First-principles data

GGA-PBEsol gives Sr2SnO4 [Cmce] a computed band-gap energy of 2.93 eV. Experimentally, it has an optical gap of 4.6 eV (roughly, at an unstated temperature, by optical absorption).
HSE predicts that cubic La1 Pd1 Ru1 Y1 [F4̄3m, No. 216] has a computed band-gap energy of 0.00 eV.
vdW-DF-cx predicts that hexagonal Al3 C2 N1 Ti6 [P6₃22, No. 182] has a computed band-gap energy of 0.00 eV.
r2SCAN+rVV10 predicts that tetragonal Ru5 Sc4 Zr1 [P4/mmm, No. 123] has a computed band-gap energy of 0.00 eV.
MS-B86bl gives the (1 0 1) surface plane of tetragonal Sb3 Ti5 [I4/mcm, No. 140] (9.6 Å thin film) a computed band-gap energy of 0.00 eV.
rev-vdW-DF2 gives monoclinic Cl2 Hf1 S2 [C2/m, No. 12] a computed band-gap energy of 1.55 eV.
HSEsol predicts that the (0 0 1) surface plane of orthorhombic Ag2 O4 P1 [Fddd, No. 70] (8.9 Å thin film) has a computed band-gap energy of 0.00 eV.
HSE predicts that orthorhombic Ga5 Ge1 [Cmmm, No. 65] has a computed band-gap energy of 0.00 eV.